At the HSE06 hybrid DFT level, PbSnHgSe₃ (P2₁/m) shows a volume of 30.5 Å³/atom.
According to GGA-PBEsol, LaIrSiP (P4/nmm) has a volume of 19.4 Å³/atom.
According to Stillinger-Weber (force field), Hg₅ZnS₄TeSe (Pm) (at 0.5 GPa) has a volume of 25.8 Å³/atom.
According to DFT-LDA, Cd₄SeTeS₂ (Amm2) (+0.8% biaxial strain in the (100) plane) has a volume of 27.5 Å³/atom.
At the PET-OMat-S (machine-learned potential) level, SiPd2 (I4/mmm) shows a volume of 14.4 Å³/atom. When SiPd2 (P-62m) is measured, the volume is 13.94 Å³/atom (diffraction).
According to GGA-PBEsol, TiW2CrN2 (P4mm) has a volume of 11.0 Å³/atom.
According to GGA-PBEsol, calcium oxide (P6₃/mmc) has a volume of 13.6 Å³/atom. Experimentally, CaO (Fm-3m) has a volume of 13.94 Å³/atom (298 K, diffraction).
According to r2SCAN meta-GGA, BaSrCuAsO (P1̄) has a volume of 23.0 Å³/atom.
According to MACE-MPA-0 (machine-learned potential), Fe₉Al₂In (P3̄m1) has a volume of 12.6 Å³/atom.
At the r2SCAN meta-GGA level, silver bismuth sulfide (R3̄m) shows a volume of 22.2 Å³/atom. In experiments on AgBiS2 (P-3m1), the volume is 22.79 Å³/atom (diffraction).
At the rVV10 level, Hf₂ReS₃Se₃ (Cm) (+1% biaxial strain in the (001) plane) shows a volume of 22.7 Å³/atom.
At the r2SCAN+rVV10 level, TiSnPtS6 (P3m1) (-0.8% biaxial strain in the (0001) plane) shows a volume of 20.4 Å³/atom.
At the r2SCAN meta-GGA level, CrTi₂HfC₂N₂ (Cm) (Cm order with 58% unlike pairs) shows a volume of 10.3 Å³/atom.
According to MACE-MPA-0 (machine-learned potential), MgMnCoPt (P4₂/mmc) has a volume of 14.1 Å³/atom.
According to r2SCAN+D3(BJ), NbAl₈ (I4/mmm) has a volume of 15.8 Å³/atom.
According to EAM (force field), MgPdAu₆ (I4/mmm) (-1.6% biaxial strain in the (001) plane) has a volume of 16.9 Å³/atom.